Calculated properties

* tetragonal PbTiO3 in P4mm, -0.75% uniaxial strain along [001]: GLLB-SC computed band gap 3.40 eV
* HfZrTi2O8 in Amm2: DFT (PBEsol) computed band gap 2.40 eV
* SnSSe, 2D sheet: MS2 computed band gap 1.38 eV
* AgCuAu2 in P4/mmm, on the lattice of AgCuZn2: DFT (PBE) computed band gap 0.00 eV
* Al2B3N5 in Cm: GW (G0W0@PBE) computed band gap 3.90 eV
* Ga2PSb in P-4m2: DFT (LDA) (remark: doubtful: the gap is so narrow that the bands may be crossed or inverted) computed band gap 0.02 eV
* AgF2H in R-3m: hybrid DFT (HSE06) computed band gap 3.71 eV
* FeSi-type RuSi: r²SCAN0 (remark: doubtful: the step to a band edge, which was taken from another method's bands, may not hold here) computed band gap 1.49 eV; vs experiment: band gap 0.26 eV (electrical transport)
* HfTiIr2Si4 in Pm, under 1.5 GPa pressure: RPBE computed band gap 0.00 eV
* ordered Sc0.5Al0.5N in R-3m: DFT (PBEsol) computed band gap 0.65 eV
* rutile ZnF2, uniaxial [001] strain of +1.5%: HSE06@PBE computed band gap 5.89 eV; vs experiment: unstrained ZnF2 (P42/mnm): band gap 7.0 eV
* SnSe, 2D sheet: DFT (PBE) computed band gap 1.07 eV
* Co2TiAl4 in Cm, -0.75% uniaxial strain along [001]: SCAN computed band gap 0.00 eV
* ordered HfS1.5Se0.5 in P3m1: r²SCAN+rVV10 computed band gap 0.82 eV
* TaNbN in Cm, ε_biax = -0.8% in the (001) plane: DFT (PBEsol) computed band gap 0.00 eV
* TlGeI3 in R3m: GW (G0W0@PBE) computed band gap 1.44 eV
* wurtzite GaAs in P6_3mc: RPBE computed band gap 0.00 eV; vs experiment: GaAs (zincblende, F-43m): band gap 1.43 eV
* ordered AlSb0.25As0.75 in P-43m, uniaxial [001] strain of -3%: PBEsol+D3(BJ) computed band gap 0.46 eV
* GaInSiGeO7 in P1: B3LYP computed band gap 4.57 eV
* zinc-blende CdS in F-43m: DFT (LDA) computed band gap 0.77 eV; vs experiment: band gap 2.42 eV (sphalerite, 298 K)
* NiSe in F-43m: DFT (LDA) computed band gap 0.00 eV
* BaHfNi4Al6 in P6/mmm, -1.2% biaxial strain in the (0001) plane: DFT (PBE) computed band gap 0.00 eV
* LiCu2 in I4/mmm: DFT (PBE) computed band gap 0.00 eV
* GaAl7As4Sb4 in Cm, ε_biax = +1.5% in the (100) plane: optB88-vdW computed band gap 0.45 eV